DFT results

Calculations on Hf₃Zr₃S₂Se₁₀ [Cm] with EV93 yield a theoretical band gap of 0.68 eV.
With hybrid DFT (HSE06), we obtain for In7N3As3Sb [Imm2] a theoretical band gap of 0.00 eV.
Calculations on GeBi2Te4 [R-3m] (R-3m order with 40% unlike pairs) with rev-vdW-DF2 yield a theoretical band gap of 0.50 eV. In experiments on GeBi2Te4 (R-3m), the band gap is 0.18 eV.
With DFT-PBEsol, we obtain for Ba₂NiCuAs₂ [P6̄m2] (on the lattice of Sr2NiCuAs2) a theoretical band gap of 0.00 eV.
Calculations on hcp Fe [P6₃/mmc] (+3% uniaxial strain along [1-100], other dimensions held) with TM yield a theoretical band gap of 0.00 eV. In experiments on unstrained Fe (Im-3m), the band gap is 0 eV (a metal, no gap).
Calculations on Sc4Te3Se [Pm-3m] (Imma order with 50% unlike pairs) with MS-B86bl yield a theoretical band gap of 0.00 eV.
Calculations on theta-Al₂O₃ (+1.12% shear strain between [100] and [010]) with mBEEF yield a theoretical band gap of 5.83 eV. When unstrained Al2O3 (θ, C2/m) is measured, the band gap is 7.4 eV.
Calculations on BaMgAg₂V₂O₈ [P3̄] with hybrid DFT (HSE06) yield a theoretical band gap of 4.38 eV.
With WC, we obtain for CuIn₈ [I4/mmm] (at 2 GPa) a theoretical band gap of 0.00 eV.
Calculations on C14 TiCr2 [P63/mmc] with rev-vdW-DF2 yield a theoretical band gap of 0.00 eV.
With DFT (r2SCAN), we obtain for Au₂In₂Sb [P3̄m1] a theoretical band gap of 0.00 eV.
With BEEF-vdW, we obtain for Co₅Si [Cmmm] (on the lattice of Co5Ge) a theoretical band gap of 0.00 eV.
Calculations on Hf6MoCu [Pmmm] with DFT (LDA) yield a theoretical band gap of 0.00 eV.
With hybrid DFT (HSE06), we obtain for Fe₂Pt₅Zn [I4/mmm] (spins alternating (110) planes) a theoretical band gap of 0.00 eV.
With hybrid DFT (HSE06), we obtain for Ga2Al4P3Sb3 [P-4m2] (-3.6% biaxial strain in the (001) plane, other dimensions held) a theoretical band gap of 0.91 eV.
With DFT (r2SCAN), we obtain for Mn₄CoPtNi₄ [P4/m] (+2% biaxial strain in the (001) plane) (remark: not the ground state) a theoretical band gap of 0.00 eV.
Calculations on Ru₃CuAl₄ [Cmmm] with DFT-PBEsol yield a theoretical band gap of 0.00 eV.
Calculations on YFeIrSi₂ [I4̄m2] (+1% biaxial strain in the (001) plane) with HISS+SOC yield a theoretical band gap of 0.00 eV.
With HSE12, we obtain for BaSnV₂O₈ [P3̄m1] (on the lattice of BaTiV2O8) a theoretical band gap of 5.44 eV.
Calculations on In₃Ga₂As₃Sb₂ [Imm2] (+1.5% uniaxial strain along [010]) with DFT (r2SCAN) yield a theoretical band gap of 0.00 eV.
With r²SCAN+SOC, we obtain for CaCrO2 [P4/mmm] (remark: not the ground state) a theoretical band gap of 0.00 eV.
With rev-vdW-DF2, we obtain for Ga₃B₄N₄P₃ [R3m] (on the lattice of Al3B4N4P3) a theoretical band gap of 0.00 eV.
Calculations on Sr₄Zn [I4/mmm] (+2.4% biaxial strain in the (100) plane, other dimensions held) with DFT-PBEsol yield a theoretical band gap of 0.00 eV.
Calculations on dhcp Co (spins ferromagnetic) with DFT-PBEsol yield a theoretical band gap of 0.00 eV. Experimentally, Co (phase not stated) has a band gap of 0 eV (a metal, no gap).